Computed values

r2SCAN+D3(BJ)-ATM run on trigonal C2K2Pd [P-3m1] finished: bulk modulus = 39 GPa
DFT (PBEsol) run on tetragonal thorium diantimonide (ThSb2) [P4/nmm] finished: a-axis lattice constant = 4.366 Å, c-axis lattice parameter = 8.999 Å, density = 9.208 g cm⁻³, average nearest-neighbor distance = 3.150 Å, shortest bond length from Sb to its first coordination sphere = 3.087 Å, largest Sb–ligand distance in the first coordination shell = 3.317 Å [measured: a = 4.35, c = 9.17 Å (Fe2As type)]
DFT (PBE) run on orthorhombic BaI2 [Pnma], +1.5% uniaxial strain along [100] finished: a-axis lattice constant = 9.105 Å, cell length b = 5.389 Å, c-axis lattice parameter = 10.80 Å, density = 4.901 g cm⁻³, average nearest-neighbor distance = 3.542 Å, shortest bond length from Ba to its first coordination sphere = 3.518 Å [measured: BaI2 (Pnma): a = 8.922, b = 5.304, c = 10.695 Å (quoted from Brackett et al., on the paper's own axes); unstrained BaI2 (C23, Pnma): density 5.15 g/cm³]
DFT (PBE) run on L12 GeNi3 finished: Fermi velocity averaged over the Fermi surface = 1.630 10⁵ m/s
PBE+U run on cubic strontium titanate finished: volume = 12.3 Å³ per atom [measured: volume 11.91 Å³/atom (diffraction)]
MACE-MPA-0+D3(BJ) (machine-learned potential) run on SnGeSi2O8 [P3m1] (remark: without LO-TO splitting) finished: highest optical phonon frequency at Γ = 1134 cm⁻¹
HSEsol run on TiGe2O6 [C222] finished: calculated smallest direct gap = 5.568 eV
DFT (PBE) run on tetragonal ordered Sc0.5Ga0.5YN2 [P-42m] finished: volume = 15.8 Å³ per atom